Mn-Co-Sn compound Mn2CoSn (space group F-43m), biaxially strained by -1% in the (111) plane by optB88-vdW (remark: doubtful: the run may have ended in a false, metastable or unconverged electronic or spin state) → spin polarisation near the Fermi level -58.91 %, largest spin moment on one atom 3.240 μB
rhombohedral FeLaO3, uniaxial strain ε = -2% along [0001] by DFT-r2SCAN → spin polarisation near the Fermi level -16.32 %, largest spin moment on one atom 4.014 μB, energy relative to the unstrained cell 3.723 meV/atom, uniaxial stress, positive in tension -4.650 GPa; vs experiment: unstrained FeLaO3 (orthorhombic perovskite, Pnma): ordered moment = 3.9 μB (for Fe)
Eu-Ag compound EuAg5 (space group F-43m) by DFT-PBEsol → spin polarisation near the Fermi level 57.86 %, largest spin moment on one atom 6.816 μB
MoNbSeTe3 (space group P3m1), biaxially strained by +3% in the (0001) plane by r2SCAN+rVV10 → spin polarisation near the Fermi level -63.14 %, largest spin moment on one atom 0.614 μB, energy relative to the unstrained cell 21.07 meV/atom, mean in-plane stress, positive in tension 4.216 GPa
Mn-Ir compound Mn3Ir (space group Pm-3n) by DFT-r2SCAN (remark: not the ground state) → spin polarisation near the Fermi level -35.35 %, largest spin moment on one atom 3.851 μB; vs experiment: Mn3Ir (L12 (AuCu3 type), Pm-3m): ordered moment = 2.6 μB (for Mn)
Sr2CuSi (strontium copper silicide) (space group R3m), in the unit cell of Sr2CuGa by DFT-PBEsol → spin polarisation near the Fermi level 1.00 %, largest spin moment on one atom 0.042 μB, Drude plasma energy (mean over directions) 2.404 eV
La-Er-In compound LaEr2In (space group P4/mmm) by LDA (VWN) → spin polarisation near the Fermi level -85.75 %, largest spin moment on one atom 2.402 μB
HfVNi2Ge4 (hafnium vanadium nickel germanide) (space group P4mm) by DFT-HSE06 → spin polarisation near the Fermi level 14.91 %, largest spin moment on one atom 1.907 μB
Fe3IrN (iron iridium nitride) (space group Pm-3m) by DFT-r2SCAN → spin polarisation near the Fermi level -62.57 %, highest zone-centre vibration of the computed cell 677.2 cm⁻¹, largest spin moment on one atom 2.789 μB
Mn-Ga-Sn compound MnGa2Sn6 (space group P-62m) by DFT (LDA) (remark: not the ground state; doubtful) → spin polarisation near the Fermi level -21.98 %
Lu4NbV3Si4 (lutetium niobium vanadium silicide) (space group I-42m) by DFT-r2SCAN (remark: doubtful) → spin polarisation near the Fermi level 13.13 %, largest spin moment on one atom 0.643 μB
Dy-Ti-Co compound DyTi2Co2 (space group I4/mmm), +1.5% strain along the [100] axis, no transverse cell relaxation by DFT-r2SCAN → spin polarisation near the Fermi level -40.57 %, largest spin moment on one atom 4.780 μB, uniaxial stress, positive in tension 2.746 GPa
Sc-Hf-Ti-In compound Sc4HfTiIn6 (space group I4/mmm) by DFT-r2SCAN → spin polarisation near the Fermi level 17.02 %, largest spin moment on one atom 0.924 μB
Co-Pt-Ni-Al compound Co2PtNiAl2 (space group P-4m2) by HISS (remark: doubtful) → spin polarisation near the Fermi level -13.04 %, largest spin moment on one atom 1.834 μB
InCrO2 (indium chromium oxide) (space group R-3m), biaxially strained by +1.5% in the (11-20) plane by DFT (LDA) (remark: doubtful) → spin polarisation near the Fermi level 71.14 %
Nd-Rh-Pt compound NdRh2Pt3 (space group Cmmm) by DFT-r2SCAN → spin polarisation near the Fermi level 40.26 %, largest spin moment on one atom 3.228 μB
NiTaF6 (nickel tantalum fluoride) (space group Fm-3m) by DFT-PBEsol → spin polarisation near the Fermi level -73.05 %, largest spin moment on one atom 1.034 μB
Ni-Ag compound NiAg3 (space group C2/m) by DFT-HSE06 (remark: doubtful) → spin polarisation near the Fermi level -5.14 %, highest zone-centre vibration of the computed cell 194.5 cm⁻¹
Au2CrO2 (gold chromium oxide) (space group P-3m1), biaxially strained by -0.5% in the (0001) plane by WC → spin polarisation near the Fermi level 86.60 %, largest spin moment on one atom 2.354 μB
Mn-Ir-Pt-Al compound MnIrPtAl (space group F-43m) by DFT-r2SCAN (remark: doubtful) → spin polarisation near the Fermi level 27.66 %
half-Heusler NbCoSb, in the unit cell of CoZnSb by DFT-HSE06 → spin polarisation near the Fermi level 97.40 %, largest spin moment on one atom 0.873 μB
GdSnC (gadolinium tin carbide) (space group P4/nmm), in the unit cell of GdSnO by DFT-PBEsol (remark: doubtful) → spin polarisation near the Fermi level 6.69 %
ErFe2Si2 (erbium iron silicide) (space group I4/mmm), biaxially strained by +1% in the (001) plane by MS-B86bl → spin polarisation near the Fermi level -75.99 %, largest spin moment on one atom 2.637 μB
Y2TiNbGe2 (yttrium titanium niobium germanide) (space group P-4m2) by DFT-PBEsol → spin polarisation near the Fermi level 17.99 %, shear modulus (Hill average) 49.37 GPa, Young's modulus (Hill average) 127.4 GPa, elastic constant C11 137.7 GPa, elastic constant C12 101.2 GPa, elastic constant C13 63.87 GPa